DFT results

- tetragonal GaYSi2 (space group P4/mmm, No. 123): SevenNet-0 (machine-learned potential) (remark: doubtful: it relaxed to a cell whose proportions differ from the given one's by over 8%) G_VRH 19.50 GPa, aggregate Young's modulus Y (VRH) 54.60 GPa, elastic modulus C11 94.62 GPa, elastic modulus C12 81.02 GPa, elastic modulus C13 93.38 GPa, elastic modulus C33 134.1 GPa
- monoclinic ZnMgC3 (space group P2/c, No. 13), (2+2) SL: revTPSS calculated band-gap energy 0.85 eV
- PbZnSeTe, sheet, two layers, turned 180°, Se over Te: LDA (remark: doubtful) CBM depth below vacuum 4.64 eV
- α-Ti: PET-MAD-S 1.6 (machine-learned potential) volume per atom 17.4 A^3/atom [experiment: volume 17.66 Å³/atom (diffraction)]
- monoclinic AgCuTh2AsPO2 (space group Pm, No. 6), (2+2) SL: PBEsol formation enthalpy -1.96 eV atom⁻¹
- Nb4MoCo3 (space group P4/mmm): PET-OMat-S (machine-learned potential) elastic modulus C44 54.60 GPa, highest Γ-point phonon frequency of the simulation cell 243.9 cm⁻¹, Poisson's ratio (Hill) 0.363, longitudinal sound velocity vl (polycrystalline) 5.265 km/s, shear sound speed (polycrystalline) 2.445 km/s, ΘD (elastic) 329.9 K
- CaMgLa2Ga8 (space group P-4m2), 2 + 2 superlattice: rev-vdW-DF2 calculated band-gap energy 0.00 eV
- monoclinic Ti2ZrHfN4 (space group P2/m, No. 10): PET-MAD-S 1.6 (machine-learned potential) G_VRH 143.6 GPa, aggregate Young's modulus Y (VRH) 356.8 GPa, Poisson's ratio (Hill) 0.243, longitudinal sound velocity vl (polycrystalline) 7.199 km/s, shear sound speed (polycrystalline) 4.196 km/s, ΘD (elastic) 628.3 K
- tetragonal SnIr4Sc2Ge (space group P4/nmm, No. 129), (2+2) SL: r²SCAN (remark: doubtful: the k-mesh, or the interpolation on it, may be too coarse) mean density of states in a window of roughly ±0.4 eV centred on EF 0.174 states/eV per atom
- tetragonal RuFeLa2Ge2 (space group P-4m2, No. 115), (1+1) SL: AM05 (remark: doubtful: it includes the strain energy of another functional's geometry) formation enthalpy -0.56 eV atom⁻¹
- monoclinic AlGaZn2 (space group C2/m, No. 12): r2SCAN+D4 (remark: doubtful: it includes the strain energy of another functional's geometry) formation enthalpy 0.06 eV atom⁻¹
- MgAgAs (space group P4/nmm): r2SCAN+D3(BJ) volume per atom 18.5 A^3/atom [experiment: MgAgAs (F-43m): volume 20.25 Å³/atom (diffraction)]
- K2Au4AsP (space group Pc), 2 + 2 superlattice: PET-OMat-S (machine-learned potential) (remark: doubtful: it relaxed to a cell whose proportions differ from the given one's by over 8%) formation enthalpy -0.38 eV atom⁻¹
- antiperovskite InSc3N (space group Pm-3m, No. 221): mBEEF mean density of states in a window of roughly ±0.4 eV centred on EF 0.466 states/eV per atom
- SrLaCo (space group Cmcm): optB86b-vdW (remark: doubtful: it includes the strain energy of another functional's geometry) formation enthalpy 0.00 eV atom⁻¹
- tetragonal Bi2NbTaTi2 (space group P4mm, No. 99), (1+1) SL: PBEsol ΘD (elastic) 311.1 K